PET-OMat-S (machine-learned potential) gives ZnAl$_6$SiN$_8$ in Pm (biaxially strained by +0.75% in the (010) plane) a volume of 10.7 Å³ per atom. PET-MAD-S 1.6+D3(BJ) (machine-learned potential) predicts that LiCaAlF6 in P312 has a volume of 11.4 Å³ per atom. In experiments on LiCaAlF6 (P-31c), the volume is 11.63 Å³/atom (diffraction). PET-OMAD-S (machine-learned potential) gives ordered W$_{0.5}$Mo$_{0.5}$Ge$_{0.5}$Si$_{1.5}$ in Amm2 (-1.5% uniaxial strain parallel to [001]) a volume of 13.6 Å³ per atom. DFT-LDA gives beta-moly disilicide a volume of 13.0 Å³ per atom. Experimentally, MoSi2 (I4/mmm) has a volume of 13.42 Å³/atom (diffraction). DFT (r2SCAN) gives IrCo$_3$Si$_4$ in R3 (+2% uniaxial strain parallel to [0001]) a volume of 11.4 Å³ per atom. PET-MAD-S 1.6 (machine-learned potential) gives alpha-aluminium sulphide in P6$_1$ a volume of 21.3 Å³ per atom. rigid-ion Morse (force field) predicts that ordered Ba$_{0.5}$Sr$_{0.5}$TiO$_3$ in Pm (pressurized to 2 GPa) (remark: doubtful) has a volume of 12.3 Å³ per atom. DFT (PBE) gives ordered In$_{0.25}$Ga$_{0.75}$As in P3m1 a volume of 25.2 Å³ per atom. DFT-LDA gives WNb$_3$Te$_8$ in Imm2 a volume of 25.4 Å³ per atom. r2SCAN+D3(BJ) predicts that Zr$_3$S$_2$Se$_4$ in P$\bar{3}$m1 has a volume of 24.6 Å³ per atom. DFT (PBE) gives Co3Pd5Ni2 in P3m1 (-1.5% uniaxial strain along [11-20]) a volume of 13.3 Å³ per atom. vdW-DF-cx predicts that SbI$_2$ in I4/mmm has a volume of 32.0 Å³ per atom.